{"formula": "BiSb3Te6", "sg": "No. 15", "xc": "MACE-MPA-0 (machine-learned potential)", "V/N [A^3/atom]": 33.0}
{"formula": "Zn2Gd", "sg": "No. 227", "case": "ε = +2% along [110], all other strain components zero", "xc": "GGA-PBEsol", "density of states within about 0.2 eV of the Fermi energy [states/eV per atom]": 0.658, "largest atomic spin magnetic moment [μ_B]": 6.821, "total energy per atom referenced to zero strain [meV/atom]": 2.826, "uniaxial normal stress (compression negative) [GPa]": 2.495}
{"formula": "BiF3", "sg": "No. 194", "xc": "DFT-LDA", "V/N [A^3/atom]": 12.3, "experiment": "BiF3 (Fm-3m): volume = 12.09 Å³/atom (295 K, diffraction)"}
{"formula": "Y2ScInO6", "sg": "R-3", "xc": "r²SCAN", "heat of formation [eV per atom]": -3.31}
{"formula": "ordered In0.25Al0.75N", "sg": "No. 6", "case": "+3% biaxial (001) strain at constant perpendicular cell length", "xc": "MACE-MPA-0+D3(BJ) (machine-learned potential)", "total energy per atom referenced to zero strain [meV/atom]": 26.27, "average in-plane stress (tensile positive) [GPa]": 11.48}
{"formula": "Sr4AuZn3", "sg": "No. 25", "case": "-3% biaxial (001) strain at constant perpendicular cell length", "xc": "HSE", "remark": "doubtful", "total energy per atom referenced to zero strain [meV/atom]": 11.80}
{"formula": "Sr2Ga2Bi", "sg": "No. 65", "case": "+1% (001) biaxial strain", "xc": "r²SCAN", "calculated band gap [eV]": 0.00}
{"formula": "Al7P3As3Sb", "sg": "No. 44", "xc": "AM05", "remark": "doubtful", "hole effective mass m_h* harmonically averaged over directions [m_e]": 0.389}